Simulation summary

Q: What does MACE-MPA-0 (machine-learned potential) give for ScZnAlO₄ in R3m, No. 160?
A: The bulk modulus B_0 is 149 GPa.

Q: What does MACE-MPA-0 (machine-learned potential) give for PdTe2 in P-3m1 (+2% uniaxial strain along [1-100])?
A: The V/N is 25.6 Å³ per atom.
As measured, unstrained PdTe2 (P-3m1) has a volume of 23.90 Å³/atom (113 K, diffraction).

Task: estimate the r2SCAN+rVV10 result for delta-vanadium nitride.
Answer: V/N 8.6 Å³ per atom
When it is measured, the volume is 8.77 Å³/atom (diffraction).

Task: estimate the PBE result for Li₂SbOF₅ in P3₁, No. 144 (biaxially strained by +1.6% in the (0001) plane, cell otherwise fixed).
Answer: average nearest-neighbour interatomic distance 1.938 Å, minimum distance from O to its nearest neighbors 1.857 Å and maximum first-shell O–neighbour separation r_max 1.910 Å

Task: estimate the LDA result for Si₇C in Amm2, No. 38 (under biaxial strain of -2.4% in the (001) plane).
Answer: density of states N(E) averaged over approximately E_F ± 0.2 eV 0.103 states/eV per atom

Task: estimate the WC result for orthorhombic tridymite (silica) in C222₁, No. 20 (uniaxial [100] strain of +0.75%).
Answer: E_strain 0.155 meV atom⁻¹ and uniaxial stress σ (positive in tension) 0.463 GPa

Q: What does MACE-MPA-0 (machine-learned potential) give for SnGeO₄ in P3̄m1, No. 164 (remark: doubtful: it includes the strain energy of another functional's geometry)?
A: The E_f is -1.57 eV per atom.

Q: What does MACE-MPA-0 (machine-learned potential) give for Sb₂GeO₅ in Imm2, No. 44 (remark: doubtful: it includes the strain energy of another functional's geometry)?
A: The E_f is -1.07 eV per atom.

Task: estimate the PBEsol result for a two-dimensional crystal of GeSc₂SeTe₃.
Answer: average nearest-neighbour interatomic distance 2.780 Å, vertical distance between the top and bottom atoms 10.40 Å, a-axis lattice constant 3.939 Å and mean distance d_avg of the 6 nearest atoms from the Sc site 2.813 Å

Task: estimate the PBE result for Hf2GeSi3 in C2.
Answer: density of states N(E) averaged over approximately E_F ± 0.2 eV 0.305 states/eV per atom

Q: What does MACE-MPA-0 (machine-learned potential) give for NiFe in R3̄m, No. 166 (uniaxial [0001] strain of -1%)?
A: The V/N is 11.4 Å³ per atom.
In the lab, unstrained NiFe (P4/mmm) shows a volume of 11.49 Å³/atom (diffraction).

Q: What does r2SCAN give for InGaAlP₃ in P3m1, No. 156 (under biaxial strain of +2% in the (0001) plane)?
A: The V/N is 22.8 Å³ per atom.

Task: estimate the PBEsol result for ScInO3 in C2/m.
Answer: E_f -2.55 eV per atom

Q: What does PBEsol give for Ba₂ZrTiO₆ in P4/mmm, No. 123 (uniaxial [001] strain of -0.5%)?
A: The calculated E_g is 1.86 eV.
Experimentally, unstrained Ba2ZrTiO6 (alloy, Pm-3m) has a band gap of 3.3 eV (diffuse reflectance).

Task: estimate the PBEsol result for NiV₂ in Fm3̄m, No. 225.
Answer: V/N 14.0 Å³ per atom

Q: What does HSE06 give for TaVO5 in Pm?
A: The calculated lowest direct bandgap is 2.417 eV.